DFT results

PBEsol predicts that Pb<sub>4</sub>As<sub>2</sub>O (I4/mmm) has a formation energy of -0.18 eV/atom. PBE+D3(BJ) gives SO<sub>2</sub> (Pmc2<sub>1</sub>) a density of 2.455 g/cm³, a mean distance to the nearest neighbour of 1.537 Å, a lattice constant a of 4.864 Å, a lattice constant c of 7.744 Å and a mean distance from the S site to its 3 nearest neighbours of 1.616 Å. When SO2 (phase not stated) is measured, the density is 1.928 g/cm³ (82 K). HSE06 predicts that SnO (Pmn2<sub>1</sub>) has a computed smallest direct gap of 2.827 eV. In the lab, SnO (P4/nmm) shows a smallest direct gap of 2.27 eV. r2SCAN+D3(BJ) predicts that Tl4Ga4SSe7 (P3m1) has a volume of 27.2 Å³/atom. r2SCAN predicts that HfRhSi (P-62m) has a volume of 15.6 Å³/atom. PBE predicts that a free-standing 2D crystal of GeSe (remark: doubtful) has an electron affinity of 3.78 eV. r2SCAN predicts that AgFe6VO12 (P-1) has a net magnetic moment of 0.00 μB/atom. HSE06@PBE gives Sn<sub>3</sub>GeO<sub>8</sub> (Pmmm) (-1% biaxial strain in the (001) plane) a computed band gap of 2.78 eV. PET-OMat-S (machine-learned potential) gives Zn3As2 (Ia-3) (-1% biaxial strain in the (001) plane) an energy relative to the unstrained cell of 0.992 meV/atom and a mean in-plane stress, positive in tension of -0.757 GPa. PBE+U predicts that perovskite RbMnF<sub>3</sub> (-3% biaxial strain in the (001) plane) has a computed band gap of 4.17 eV. bond-order (force field) predicts that Cd<sub>3</sub>SeTe<sub>2</sub> (I-4m2) (-1.6% biaxial strain in the (001) plane) has a volume of 31.3 Å³/atom. PBEsol predicts that CuPt-ordered InGaAs<sub>2</sub> (R3m) has a volume of 25.5 Å³/atom. PBEsol gives BaCaNb<sub>2</sub>O<sub>6</sub> (P4/mmm) (-1.5% biaxial strain in the (001) plane) an energy relative to the unstrained cell of 7.796 meV/atom and a mean in-plane stress, positive in tension of -6.408 GPa. PBE predicts that rock-salt MgS (Fm-3m) (+2.25% biaxial strain in the (111) plane, other dimensions held) has a hole mass (harmonic mean over directions) of 0.494 m_e. r2SCAN predicts that CSi<sub>7</sub> (Pm) has a volume of 17.3 Å³/atom. r2SCAN gives PtNi<sub>3</sub>Si<sub>4</sub> (Pm) (-0.75% biaxial strain in the (001) plane) a volume of 12.6 Å³/atom. rev-vdW-DF2 predicts that Mo<sub>2</sub>Sn<sub>3</sub>S<sub>10</sub> (C2/m) (+2.4% uniaxial strain along [010], other dimensions held) has a mean distance to the nearest neighbour of 2.514 Å, a shortest distance from Sn to its first shell of neighbours of 2.547 Å and a longest distance from Sn to its first shell of neighbours of 2.613 Å. LDA gives Ir (remark: doubtful) a volume of 14.0 Å³/atom. Experiment gives it a volume of 14.15 Å³/atom (diffraction). PET-OMat-S (machine-learned potential) gives NaNbO<sub>2</sub>S (P4/mmm) a bulk modulus of 129 GPa. PBE predicts that Ti (P6/mmm) (at 4 GPa) has a mean Fermi velocity of 2.307 10⁵ m/s. PBE predicts that HfSi<sub>2</sub>O<sub>6</sub> (C222) (remark: doubtful) has a hole mass (harmonic mean over directions) of 2.269 m_e. LDA predicts that ZrTiSi<sub>2</sub> (P2<sub>1</sub>/m) has a density of states within about 0.2 eV of the Fermi level of 0.318 states/eV per atom. PET-OMat-S (machine-learned potential) gives PtAgCuAl (Pmmm) a bulk modulus of 146 GPa. LDA gives Ga2InN2Sb (P3m1) a formation energy of -0.15 eV/atom.